First-principles data

According to PW91, TaMnB2 (space group Amm2, No. 38) (under biaxial strain of -0.75% in the (010) plane) has a ⟨vF⟩ of 3.085 10⁵ m/s. According to PBE, Co2NiMn (space group I4/mmm, No. 139) (in the unit cell of Co2NiAl) has a ⟨vF⟩ of 2.106 10⁵ m/s and a largest single-site spin moment (m_max) of 2.926 μ_B. At the PBE level, AgInOS (space group P3m1) (remark: doubtful) shows a ⟨vF⟩ of 2.852 10⁵ m/s. According to PBE, Ta2MnFe (space group P4/mmm, No. 123) (remark: doubtful) has a ⟨vF⟩ of 3.518 10⁵ m/s. According to r2SCAN, AgAl3 (space group R-3m, No. 166) has a ⟨vF⟩ of 10.51 10⁵ m/s. At the PBE level, Li2Cu (space group R3m, No. 160) shows a ⟨vF⟩ of 8.291 10⁵ m/s. At the PBE level, Pd2AgLi (space group Fm-3m) shows a ⟨vF⟩ of 3.638 10⁵ m/s. According to rev-vdW-DF2, hexagonal close-packed Pd (under biaxial strain of -2% in the (10-10) plane) (remark: doubtful) has a ⟨vF⟩ of 2.389 10⁵ m/s. At the PBEsol level, W (space group Im-3m, No. 229) shows a ⟨vF⟩ of 8.094 10⁵ m/s, a Voigt–Reuss–Hill shear modulus of 152.9 GPa, a VRH Young's modulus of 396.3 GPa, an elastic modulus C11 of 538.9 GPa, an elastic modulus C12 of 216.4 GPa and an elastic modulus C44 of 147.5 GPa. Experiment gives W (Im-3m) a shear modulus of 150 GPa (soft), a Young's modulus of 407 GPa (bcc, 293 K), a C11 of 501 GPa (bcc, single crystal, 298 K), a C12 of 204.4 GPa (bcc, 298 K) and a C44 of 161 GPa (cubic, single crystal, 298 K, adiabatic). At the MS2 level, PbSnBi2 (space group P3m1, No. 156) (under biaxial strain of +0.75% in the (0001) plane) (remark: doubtful) shows a ⟨vF⟩ of 5.800 10⁵ m/s. At the LDA level, GdBi (space group Fm-3m) (-1.6% biaxial strain in the (111) plane) shows a ⟨vF⟩ of 7.149 10⁵ m/s and a largest single-site spin moment (m_max) of 7.038 μ_B. According to LDA, BaGd (space group Pm-3m, No. 221) (under biaxial strain of -2% in the (001) plane) has a ⟨vF⟩ of 1.355 10⁵ m/s, a largest single-site spin moment (m_max) of 6.853 μ_B, a strain energy of -2.300 meV/atom and an average in-plane normal stress (+ tensile, − compressive) of 0.570 GPa. According to rSCAN, Ag3P (space group Pmm2) (remark: doubtful) has a ⟨vF⟩ of 8.022 10⁵ m/s. At the LDA level, hcp Ni (space group P63/mmc) (remark: doubtful) shows a ⟨vF⟩ of 2.073 10⁵ m/s. According to rSCAN, PdTe2 (space group P-3m1) (remark: doubtful) has a ⟨vF⟩ of 6.210 10⁵ m/s. At the r2SCAN level, Mn2OS (space group P-6m2) (at 10 GPa) (remark: doubtful) shows a ⟨vF⟩ of 2.556 10⁵ m/s. According to LDA, NiSc (space group Pm-3m, No. 221) (under biaxial strain of +3% in the (001) plane) has a ⟨vF⟩ of 5.857 10⁵ m/s, a strain energy of 13.97 meV/atom and an average in-plane normal stress (+ tensile, − compressive) of 5.258 GPa. According to r2SCAN, MgPd (space group Pm-3m, No. 221) (in the unit cell of MgAg) (remark: doubtful) has a ⟨vF⟩ of 6.684 10⁵ m/s. According to PW91, InSn3 (space group Fm-3m, No. 225) ([111] axis strained uniaxially by +1.6%) (remark: doubtful) has a ⟨vF⟩ of 10.43 10⁵ m/s. At the PBEsol level, MnTe (space group P63/mmc, No. 194) (under biaxial strain of -1% in the (0001) plane) shows a ⟨vF⟩ of 3.209 10⁵ m/s, a largest single-site spin moment (m_max) of 3.531 μ_B, a strain energy of 1.299 meV/atom and an average in-plane normal stress (+ tensile, − compressive) of -0.725 GPa. In the lab, MnTe (P63/mmc) shows an ordered moment of 4.62 μB (for Mn, at 2 K, by neutron diffraction, on a single crystal). According to r²SCAN+D3(BJ), BiI (space group P63/mmc) has a ⟨vF⟩ of 4.652 10⁵ m/s and an energy difference ΔE with respect to the C2/m phase of 884.0 meV/atom. At the PBE level, IrCu2 (space group P-3m1, No. 164) (under biaxial strain of -4.5% in the (0001) plane) (remark: doubtful) shows a ⟨vF⟩ of 5.445 10⁵ m/s. According to r²SCAN+rVV10, WHfCSi (space group R3m, No. 160) has a ⟨vF⟩ of 3.815 10⁵ m/s. According to PBEsol, InGaS2 (space group P4/mmm, No. 123) (remark: doubtful) has a ⟨vF⟩ of 8.099 10⁵ m/s. At the PBE level, Li3Pd (space group I4/mmm, No. 139) (remark: doubtful) shows a ⟨vF⟩ of 6.975 10⁵ m/s. According to PBEsol, InSbNAs (space group P3m1, No. 156) (in the unit cell of InGaNAs) (remark: doubtful) has a ⟨vF⟩ of 5.997 10⁵ m/s. At the PBEsol level, B2 CdAu (space group Pm-3m) (remark: doubtful) shows a ⟨vF⟩ of 15.31 10⁵ m/s. According to PBEsol, Cu3Au-type Pt3Cd (in the unit cell of Pt3Zn) (remark: doubtful) has a ⟨vF⟩ of 4.362 10⁵ m/s. At the PBEsol level, rock-salt EuS ([111] axis strained uniaxially by -1.6%) shows a ⟨vF⟩ of 1.500 10⁵ m/s and a largest single-site spin moment (m_max) of 6.744 μ_B. According to r2SCAN, Ge3C (space group P3m1) (-1.6% biaxial strain in the (0001) plane) (remark: doubtful) has a ⟨vF⟩ of 4.746 10⁵ m/s. At the LDA level, Mn2FeCo (space group Pmmm, No. 47) shows a ⟨vF⟩ of 2.207 10⁵ m/s, a spin polarization ratio near the Fermi energy of 24.93 % and a largest single-site spin moment (m_max) of 2.170 μ_B. According to r2SCAN, CoNiCuIn (space group F-43m, No. 216) has a ⟨vF⟩ of 2.541 10⁵ m/s.